Simulation summary

cubic Laves phase NaPt2 by vdW-DF (remark: doubtful) → electronic density of states near the Fermi level (within about 0.2 eV) 0.413 states/eV per atom
trigonal Si3Ge2Sn (P3m1) by GFN1-xTB (tight binding) → cell volume per atom 24 Å³ per atom
orthorhombic Hf2ZrSnO8 (Pmm2) by PBE → calculated density 8.345 g cm⁻³, mean NN distance 2.059 Å, a 3.598 Å, b lattice parameter 3.604 Å, unit-cell parameter c 10.66 Å, average distance from the Sn site to its 4 nearest neighbors 2.069 Å
LuPt5 (P6/mmm) by PBEsol → calculated band gap 0.0 eV
hexagonal Na2S (sodium sulfide) (P63/mmc), under 8 GPa by PBE → a 4.481 Å, unit-cell parameter c 5.895 Å, calculated density 2.528 g cm⁻³, mean NN distance 2.707 Å, distance from sulfur to the closest atom in its first coordination shell 2.587 Å, longest S bond length in the first coordination shell 2.587 Å [measured: Na2S (fluorite, Fm-3m) at ambient pressure: density = 1.86 g/cm³ (pycnometric)]
cubic ordered CdS0.75Se0.25 (P-43m), uniaxial [110] strain of -1% by HSE06@PBE → calculated direct band gap 1.664 eV
Fe3SnGe (R3m) by r²SCAN → electronic density of states near the Fermi level (within about 0.2 eV) 0.599 states/eV per atom, degree of spin polarisation around E_F -33.35 %, maximum local spin moment 2.573 μ_B
hexagonal HfAl (P-6m2), at the lattice parameters of TiAl by r²SCAN → electronic density of states near the Fermi level (within about 0.2 eV) 0.938 states/eV per atom, ⟨v_F⟩ 4.219 10⁵ m/s
cubic Cu2AgIn (F-43m) by PBEsol (remark: without LO-TO splitting) → highest optical phonon frequency at Γ 176 cm⁻¹
HfMoCN (P3m1), +3% biaxial strain in the (0001) plane, other dimensions held by WC → electronic density of states near the Fermi level (within about 0.2 eV) 0.456 states/eV per atom, ⟨v_F⟩ 3.704 10⁵ m/s, E_strain 41.61 meV atom⁻¹, average of the two in-plane principal stresses (tension taken as positive) 18.64 GPa
rhombohedral K2CdSe2O6 (R-3m) by r²SCAN → cell volume per atom 16 Å³ per atom [measured: volume = 16.14 Å³/atom (298 K, diffraction)]
trigonal Ti8Al4CN3 (P-3m1), biaxial ε_∥ = -0.75%, (10-10) plane by PET-OMat-S (machine-learned potential) → cell volume per atom 13 Å³ per atom
rhombohedral ordered Ge1.5Sn1.5N4 (R-3m) by PBEsol → electron effective mass m* 0.14 m_e
orthorhombic SnGeO3 (Amm2) by MACE-MPA-0 (machine-learned potential) → cell volume per atom 14 Å³ per atom
monoclinic ordered W0.25Mo0.75N (P2/m) by PET-OMAD-S (machine-learned potential) → incompressibility 352 GPa
hexagonal ZrN (zirconium nitride) (P63/mmc) by PBE → electronic density of states near the Fermi level (within about 0.2 eV) 0.368 states/eV per atom